{"formula": "Cs3Bi2Br9", "sg": "P-3m1", "xc": "WC", "calculated widest gap in the density of states around EF [eV]": 2.445, "calculated highest occupied to lowest unoccupied eigenvalue gap [eV]": 2.445, "experiment": "optical gap = 2.46 eV (layered vacancy-ordered perovskite, powder, UV-vis reflectance)"}
{"formula": "Mg4Zn4S7Se", "sg": "Pm", "case": "N substituting for S (site 5 of 7), 1 in 14", "xc": "HSE06", "calculated widest gap in the density of states around EF [eV]": 3.247, "calculated highest occupied to lowest unoccupied eigenvalue gap [eV]": 0.000}
{"formula": "magnesium molybdenum fluoride MgMoF5", "sg": "C2/c", "case": "neutral F-site vacancy (V_F) (site 1 of 3), 28-atom host supercell", "xc": "PBEsol", "remark": "not the ground state; doubtful: the cell isn't fully relaxed", "calculated widest gap in the density of states around EF [eV]": 0.432, "calculated highest occupied to lowest unoccupied eigenvalue gap [eV]": 0.000}
{"formula": "S2 Se1 Zn3", "sg": "P31m", "xc": "PBEsol", "calculated widest gap in the density of states around EF [eV]": 1.740, "calculated highest occupied to lowest unoccupied eigenvalue gap [eV]": 1.740}
{"formula": "Se2 Te1", "case": "substitutional S impurity at the Se site (S_Se) in a sheet, 1 in every 24 substituted", "xc": "HISS", "calculated widest gap in the density of states around EF [eV]": 1.064, "calculated highest occupied to lowest unoccupied eigenvalue gap [eV]": 1.064}
{"formula": "cesium rubidium bromide Cs3RbBr4", "sg": "Cmmm", "xc": "r²SCAN+rVV10", "calculated widest gap in the density of states around EF [eV]": 4.696, "calculated highest occupied to lowest unoccupied eigenvalue gap [eV]": 4.696}
{"formula": "C40 WSi2", "case": "substitutional Sn impurity at the Si site (Sn_Si), dopant: Sn, 2.78%", "xc": "HSE06", "calculated widest gap in the density of states around EF [eV]": 0.384, "calculated highest occupied to lowest unoccupied eigenvalue gap [eV]": 0.384, "experiment": "WSi2 (hexagonal, P6222): band gap = 0.4 eV (film, from temperature dependence of resistivity, resistivity versus temperature)"}
{"formula": "Mg1 Se2 Te1 Zn2", "sg": "P3m1", "case": "substitutional As impurity at the Se site (As_Se) (site 4 of 4), 1 in every 12 substituted", "xc": "HSE06", "calculated widest gap in the density of states around EF [eV]": 1.637, "calculated highest occupied to lowest unoccupied eigenvalue gap [eV]": 0.000}
{"formula": "alpha-Ge3N4", "case": "substitutional Ta impurity at the Ge site (Ta_Ge) (site 2 of 2), 1 in every 12 substituted", "xc": "HSE06", "calculated widest gap in the density of states around EF [eV]": 3.639, "calculated highest occupied to lowest unoccupied eigenvalue gap [eV]": 0.000}
{"formula": "ZnAl2O4 spinel", "sg": "Fd-3m", "xc": "DD-RSH-CAM", "calculated widest gap in the density of states around EF [eV]": 8.079, "calculated highest occupied to lowest unoccupied eigenvalue gap [eV]": 8.079}
{"formula": "LaAsO4", "sg": "I41/a", "case": "Sb substituting for As, 1 in 10", "xc": "PBEsol", "calculated widest gap in the density of states around EF [eV]": 3.569, "calculated highest occupied to lowest unoccupied eigenvalue gap [eV]": 3.569}
{"formula": "Al6 As1 N1 Sb4", "sg": "C2", "case": "substitutional Se impurity at the Sb site (Se_Sb) (site 1 of 4), 1 in every 16 substituted", "xc": "HSE06", "calculated widest gap in the density of states around EF [eV]": 0.337, "calculated highest occupied to lowest unoccupied eigenvalue gap [eV]": 0.000}
{"formula": "NaH3Co2Mo2O10", "sg": "C2/m", "xc": "HSE06", "calculated widest gap in the density of states around EF [eV]": 4.016, "calculated highest occupied to lowest unoccupied eigenvalue gap [eV]": 4.016, "highest spin magnetic moment among all atomic sites [Bohr magnetons]": 2.710}
{"formula": "calcium cobalt fluoride CaCoF5", "sg": "C2/c", "case": "neutral native Co interstitial (Co_i), 28-atom host supercell", "xc": "r²SCAN+rVV10", "remark": "not the ground state", "calculated widest gap in the density of states around EF [eV]": 0.608, "calculated highest occupied to lowest unoccupied eigenvalue gap [eV]": 0.016}
{"formula": "zinc-blende BP", "case": "substitutional Te impurity at the B site (Te_B), 1 in every 27 substituted", "xc": "HISS", "remark": "doubtful", "calculated widest gap in the density of states around EF [eV]": 1.100, "total spin magnetic moment of the cell [Bohr magnetons]": 0.250, "highest spin magnetic moment among all atomic sites [Bohr magnetons]": 0.025, "experiment": "undoped BP (F-43m): band gap = 2.0 eV (300 K)"}
{"formula": "scandium lead zirconium oxide Sc2PbZrO6", "sg": "Pmn2_1", "case": "neutral Zr-site vacancy (V_Zr), 40-atom host supercell", "xc": "BEEF-vdW", "remark": "doubtful", "calculated widest gap in the density of states around EF [eV]": 1.769}
{"formula": "copper bismuth oxide CuBi3O6", "sg": "P2/m", "xc": "HSE06", "remark": "doubtful", "calculated widest gap in the density of states around EF [eV]": 1.488}
{"formula": "CsMnBr3", "sg": "P63/mmc", "xc": "PBEsol", "remark": "not the ground state", "calculated widest gap in the density of states around EF [eV]": 0.848, "calculated highest occupied to lowest unoccupied eigenvalue gap [eV]": 0.848}
{"formula": "Ag2 O4 Si1 Zn1", "sg": "Pc", "xc": "optB88-vdW", "calculated widest gap in the density of states around EF [eV]": 0.660, "calculated highest occupied to lowest unoccupied eigenvalue gap [eV]": 0.660}
{"formula": "Br2 Cl4 Rb2 Zr1", "sg": "C2/m", "case": "substitutional Y impurity at the Zr site (Y_Zr), 1 in every 4 substituted", "xc": "B1WC", "calculated widest gap in the density of states around EF [eV]": 3.699, "highest spin magnetic moment among all atomic sites [Bohr magnetons]": 0.127, "experiment": "undoped Br2 Cl4 Rb2 Zr1 (alloy, Fm-3m): optical gap = 3.78 eV (optical band gap)"}
{"formula": "delafossite ScAgO2", "sg": "R-3m", "case": "substitutional H impurity at the O site (H_O), 1 in every 26 substituted", "xc": "rVV10", "calculated widest gap in the density of states around EF [eV]": 2.169, "calculated highest occupied to lowest unoccupied eigenvalue gap [eV]": 0.000, "experiment": "undoped ScAgO2 (R-3m): optical gap = 3.8 eV (powder, diffuse reflectance)"}
{"formula": "magnesium cadmium tin oxide MgCd2SnO4", "sg": "Amm2", "case": "neutral Cd on the Mg site (Cd_Mg), 32-atom host supercell", "xc": "HSE06+D3(BJ)", "remark": "doubtful: a label or description may not fit the structure that was computed", "calculated widest gap in the density of states around EF [eV]": 1.265}
{"formula": "gallium aluminum phosphide GaAl6P7", "sg": "R3", "case": "substitutional Cd impurity at the Al site (Cd_Al) (site 2 of 2), 1 in every 12 substituted", "xc": "WC", "calculated widest gap in the density of states around EF [eV]": 1.434, "calculated highest occupied to lowest unoccupied eigenvalue gap [eV]": 0.000}
{"formula": "C1 Mg1 N2", "sg": "I-42d", "case": "substitutional B impurity at the C site (B_C), 1 in every 8 substituted", "xc": "HSE12s", "calculated widest gap in the density of states around EF [eV]": 3.403, "calculated highest occupied to lowest unoccupied eigenvalue gap [eV]": 1.819, "total spin magnetic moment of the cell [Bohr magnetons]": 1, "highest spin magnetic moment among all atomic sites [Bohr magnetons]": 0.386}
{"formula": "potassium rhodium telluride KRhTe2", "sg": "R3m", "case": "substitutional Pt impurity at the Rh site (Pt_Rh), 1 in every 7 substituted", "xc": "HSE06", "calculated widest gap in the density of states around EF [eV]": 0.877, "calculated highest occupied to lowest unoccupied eigenvalue gap [eV]": 0.000}
{"formula": "Ca1 Cs1 N3 O6", "sg": "R3", "case": "substitutional Rb impurity at the Cs site (Rb_Cs), 1 in every 4 substituted", "xc": "LMBJ", "calculated widest gap in the density of states around EF [eV]": 4.931, "calculated highest occupied to lowest unoccupied eigenvalue gap [eV]": 4.931}
{"formula": "cesium tin oxide Cs2Sn2O3", "sg": "R-3m", "case": "neutral O-site vacancy (V_O), 28-atom host supercell", "xc": "r²SCAN", "calculated widest gap in the density of states around EF [eV]": 0.546, "calculated highest occupied to lowest unoccupied eigenvalue gap [eV]": 0.546}
{"formula": "BaLa2RuO6", "sg": "R-3", "xc": "HISS", "remark": "doubtful", "calculated widest gap in the density of states around EF [eV]": 3.235}
{"formula": "Ag1 As2 In3 S2", "sg": "P-4m2", "case": "substitutional P impurity at the As site (P_As), 1 in every 8 substituted", "xc": "HISS", "calculated widest gap in the density of states around EF [eV]": 1.086, "calculated highest occupied to lowest unoccupied eigenvalue gap [eV]": 1.086}
{"formula": "3R beta-CuCNS", "xc": "DD-RSH-CAM", "calculated widest gap in the density of states around EF [eV]": 4.547, "calculated highest occupied to lowest unoccupied eigenvalue gap [eV]": 4.547, "experiment": "optical gap = 3.6 eV (β, p-type, absorption edge at 345 nm, diffuse reflectance)"}
{"formula": "hafnium zirconium titanium sulfide Hf2ZrTiS8", "sg": "P3m1", "case": "neutral Hf-site vacancy (V_Hf) (site 1 of 2), 36-atom host supercell", "xc": "r²SCAN+D3(BJ)", "calculated widest gap in the density of states around EF [eV]": 0.593, "calculated highest occupied to lowest unoccupied eigenvalue gap [eV]": 0.593}
{"formula": "Si2N2O", "sg": "Cmc21", "case": "Ru substituting for Si, 25% Ru", "xc": "GW (G₀W₀@r²SCAN)", "calculated widest gap in the density of states around EF [eV]": 2.126, "calculated highest occupied to lowest unoccupied eigenvalue gap [eV]": 2.126}